Within PBE+D3(BJ), MgNSe3 in R-3 is found to have a mean atomic volume of 19.7 Å3/atom.

Within DFT (PBEsol), a freestanding sheet of Sr2SbPSe6 (remark: doubtful) is found to have a conduction band minimum below the vacuum level of 4.41 eV.

Within DFT (PBEsol), CuPtAl6 in P4/mmm is found to have a D(E) averaged from about 0.4 eV below to about 0.4 eV above E_F of 0.368 states/eV per atom.

WNb2CN2 in Amm2 was studied in DFT (PBEsol), where its formation energy equals -0.77 eV/atom.

The point defect As(Sb) in CuSrSb in P6_3/mmc (substitution level 1/8) was studied in PET-MAD-S 1.6 (machine-learned potential), where its energy of substitution equals -0.22 eV.

Within HSE06@PBE, alpha-AlAgO2 (11-20) (8.6 Å thick layer) is found to have a calculated bandgap energy of 2.79 eV. Experiment gives bulk AlAgO2 (3-layer polytype, R-3m) a band gap of 3.2 eV (powder, diffuse reflectance).

Within vdW-DF-cx, the (10-10) surface of wurtzite GaN in P63mc (11.0 Å film) is found to have an ionisation energy of 5.71 eV. Experimentally, GaN (P63mc) has an ionisation energy of 7.5 eV (p-type; sum of electron affinity and band gap).

Within PBE+D3(BJ), ZnSnO3 in C2/m is found to have a calculated bandgap energy of 0.66 eV. In the lab, ZnSnO3 (phase not stated) shows a band gap of 3.5 eV (1e+20 carriers per cm³).

Within DFT (PBEsol), SnFe3 (1 1 0) in Fm-3m (6.3 Å thick layer) is found to have a specific surface energy of 1.79 J/m2.

The (010) surface of ZrTiO4 in Pc (9.8 Å film) was studied in DFT-LDA, where its nearest-neighbor distance averaged over all atoms equals 1.881 Å, its film thickness t from the outermost nuclear positions equals 9.499 Å and its minimum distance between any two atoms equals 1.762 Å.

Within DFT-LDA, a freestanding sheet of 1T-HfS2 in P-3m1 (1L nanosheet) is found to have a calculated bandgap energy of 1.05 eV. When bulk HfS2 (P-3m1) is measured, the band gap is 1.96 eV.

GaInPAs (11-20) in P3m1 (4.1 Å thick layer) was studied in HSE06@PBE, where its calculated bandgap energy equals 2.55 eV.

ZnTl2GeSe4 in I-42m was studied in PET-OMAD-S (machine-learned potential), where its bulk modulus equals 31 GPa.

The (100) surface of CsRbO2 in Imm2 (8.4 Å film) was studied in PBE+D4, where its conduction band minimum below the vacuum level equals 1.01 eV.

Within optB86b-vdW, fluorite-type CoSi2 (1 1 1) (18.6 Å thick layer) is found to have a D(E) averaged from about 0.2 eV below to about 0.2 eV above E_F of 0.483 states/eV per atom.

Ag3Hg (1 1 1) in Pm-3m (9.4 Å thick layer) was studied in DFT (PBE), where its D(E) averaged from about 0.2 eV below to about 0.2 eV above E_F equals 0.433 states/eV per atom.

Within r2SCAN+SOC, the point defect H(O) (next to 2 Nb) in Nb2TaSrO6 in Amm2 (substitution level 1/18) (remark: doubtful: the average over energy may be far from the value at the Fermi level itself, and can even change the other way) is found to have a D(E) averaged from about 0.4 eV below to about 0.4 eV above E_F of 0.332 states/eV per atom.

Within PBE+D3(BJ), a freestanding sheet of 1T-PtSe2 in P-3m1 (3L) is found to have a WF of 4.64 eV.

The point defect Si(Ga) in theta-Ga2Cu (substitution level 1/16) was studied in PET-OMAD-S (machine-learned potential), where its energy of substitution equals 0.36 eV.

Within DFT (PBEsol), Ta4SeS (1 1 0) in P4mm (7.1 Å thick layer) is found to have a calculated bandgap energy of 0.00 eV.

Within r2SCAN meta-GGA, the (10-11) surface of Gd2O2Se in P-3m1 (12.0 Å film) (remark: doubtful: it includes the strain energy of another functional's geometry) is found to have a specific surface energy of 1.59 J/m2.

PbAu2P2 in Cmcm was studied in r2SCAN meta-GGA, where its D(E) averaged from about 0.4 eV below to about 0.4 eV above E_F equals 0.328 states/eV per atom.

Within DFT (PBE), PdFe in R-3m is found to have a magnetization M of 1.62 Bohr magnetons per atom. As measured, Fe0.5Pd0.5 (alloy, Fm-3m) has a saturation moment per atom of 1.586 μB.

Within DFT (PBE), MnBa2O3 in C2/c (remark: not the ground state) is found to have a largest local magnetic moment (spin contribution) of 3.676 μ_B.